DFT results

crystal, space group, system, theory, remark, result, measured
Ag6CSe, P-6m2, -, PET-OMAD-S (machine-learned potential), -, E_form 0.7 eV atom⁻¹, -
Mn2IrCoGe2 (manganese iridium cobalt germanide), P-6m2, -, r²SCAN, -, density of states N(E) averaged over approximately E_F ± 0.2 eV 0.347 states/eV per atom; spin polarization near the Fermi level -1.31 %; max. atomic spin moment m_s 3.749 μB, -
lanthanum dibromide, -, 2D form, r2SCAN+D3(BJ), -, density of states N(E) averaged over approximately E_F ± 0.2 eV 1.495 states/eV per atom, -
hcp copper, -, (0001) in-plane biaxial strain of +2%, GFN1-xTB (tight binding), -, volume 14 Å³ per atom, unstrained Cu (Fm-3m): volume = 11.81 Å³/atom (diffraction)
Al8P7As, Cm, -, HSE, -, computed band gap 2.2 eV, -
Co3Ni5Si8 (cobalt nickel silicide), Pm, -, RPBE, -, density of states N(E) averaged over approximately E_F ± 0.4 eV 0.334 states/eV per atom, -
L12 Ni3Ge, -, -, revTPSS, doubtful, density of states N(E) averaged over approximately E_F ± 0.2 eV 0.507 states/eV per atom, -
LaYAl2O6 (lanthanum yttrium aluminum oxide), R32, shear strain of +5.4% between the [1-100] and [0001] directions, HSE06@PBE, -, computed band gap 5.8 eV, -
Al2SiO5, Pnnm, "-2.25% biaxial strain in the (001) plane, other dimensions held", MACE-MPA-0 (machine-learned potential), -, strain energy E_s 11.22 meV atom⁻¹; mean in-plane stress (negative in compression) -7.642 GPa, -
indium(III) fluoride, Pm-3m, (110) in-plane biaxial strain of -1%, LDA, -, volume 17 Å³ per atom, unstrained InF3 (R-3c): volume = 15.19 Å³/atom (diffraction)
intermetallic NiCu9, P-6m2, "under uniaxial strain of +2% in the [11-20] direction, other dimensions fixed", GGA-PBEsol, -, net spin moment 0.0 μB per atom, -
NbMoN2, P3m1, -, LDA, -, density of states N(E) averaged over approximately E_F ± 0.4 eV 0.391 states/eV per atom, -
B4SbAs3, P-43m, -, PBE+D3, -, polycrystalline shear modulus in the Voigt-Reuss-Hill approximation 112.4 GPa; aggregate Young's modulus Y (VRH) 256.5 GPa; elastic stiffness constant C11 238.7 GPa; elastic stiffness constant C12 59.19 GPa; elastic stiffness constant C44 130.7 GPa, -
cubic calcium zirconium oxide, -, -, GGA-PBE, -, "volumetric mass density 4.202 g cm⁻³; average nearest-neighbor distance 2.240 angstrom; a 4.138 angstrom; ⟨d_NN⟩ (Ca site, 12-fold coordination) 2.926 angstrom", "a = 4.02 Å (diffraction); CaZrO3 (perovskite type, Pnma): density = 4.621 g/cm³ (X-ray cell volume)"
La2FeAlO6, P4/mmm, at 5 GPa, r²SCAN, doubtful, max. atomic spin moment m_s 2.256 μB, -
MoFeB8 (molybdenum iron boride), C2/m, uniaxial strain ε = -2.25% along [010], TPSS, -, density of states N(E) averaged over approximately E_F ± 0.2 eV 0.115 states/eV per atom, -
Ga2TeSe, -, "sheet, +1% biaxial strain in its plane", r²SCAN, doubtful, EA 4.2 eV, -
HfWN2 (hafnium tungsten nitride), P3m1, -, PET-OMat-S (machine-learned potential), -, polycrystalline shear modulus in the Voigt-Reuss-Hill approximation 34.78 GPa; aggregate Young's modulus Y (VRH) 98.82 GPa; elastic stiffness constant C11 228.4 GPa; elastic stiffness constant C12 159.2 GPa; elastic stiffness constant C13 199.8 GPa; elastic stiffness constant C33 415.9 GPa, -
zinc metasilicate, C2/m, -, GGA-PBE, -, volume 10 Å³ per atom, ZnSiO3 (C2/c): volume = 11.05 Å³/atom (diffraction)
Hf3TaSi8 (hafnium tantalum silicide), C222, -, r2SCAN+rVV10, doubtful: it includes the strain energy of another functional's geometry, E_form -0.5 eV atom⁻¹, -
LaTaCoAu, Amm2, -, GGA-PBEsol, -, density of states N(E) averaged over approximately E_F ± 0.2 eV 0.868 states/eV per atom; mean carrier speed at the Fermi energy 2.997 10⁵ m/s, -
HfZrMo4N6 (hafnium zirconium molybdenum nitride), P3m1, (0001) in-plane biaxial strain of +0.8%, GGA-PBE, -, volume 11 Å³ per atom, -
Ru4Ge3Si, R3, "-2.25% (0001) biaxial strain, out-of-plane dimension fixed", SCAN, -, "computed direct gap E_g,dir 0.318 eV", -
NbSiC2, R3m, -, PBE+SOC, -, density of states N(E) averaged over approximately E_F ± 0.2 eV 0.467 states/eV per atom; mean carrier speed at the Fermi energy 3.327 10⁵ m/s, -
AgSbSeTe, P3m1, (0001) in-plane biaxial strain of +2%, GGA-PBE, -, lowest optical phonon frequency at Γ (imaginary shown as negative) 32.63 cm⁻¹, -
CdZnF4 (cadmium zinc fluoride), -, 2D form, GGA-PBEsol, -, "average nearest-neighbor distance 2.079 angstrom; thickness t measured between outermost atomic centres 2.023 angstrom; a 3.275 angstrom; b-axis length 5.732 angstrom; ⟨d_NN⟩ (F site, 3-fold coordination) 2.148 angstrom", -
In2GaPSb2, P3m1, -, PET-OMAD-S (machine-learned potential), -, volume 29 Å³ per atom, -
GaAlAs2 (gallium aluminum arsenide), P3m1, -, GGA-PBE, -, computed band gap 0.6 eV, -
Ga2Al2SbAs3, R3m, +1.5% biaxial strain in the (11-20) plane, GGA-PBEsol, -, a 8.266 angstrom; c-axis lattice parameter 20.36 angstrom; volumetric mass density 4.518 g cm⁻³; average nearest-neighbor distance 2.503 angstrom; minimum first-shell coordination distance d_min of Ga 2.489 angstrom; first-shell Ga bond distance (max.) 2.616 angstrom, -
lanthanum lutetium oxide, P3m1, (0001) in-plane biaxial strain of +1.6%, GGA-PBEsol, without LO-TO splitting, ω_max(Γ) 530 cm⁻¹, -
intermetallic Ru3Co2Ga5, R-3m, (0001) in-plane biaxial strain of -1.5%, GGA-PBEsol, doubtful, density of states N(E) averaged over approximately E_F ± 0.2 eV 0.551 states/eV per atom, -
Cd3Zn5S5Se3, Cm, +0.8% uniaxial strain along [010], GGA-PBE, -, first-shell Cd bond distance (max.) 2.645 angstrom; average lateral strain -0.234 %, -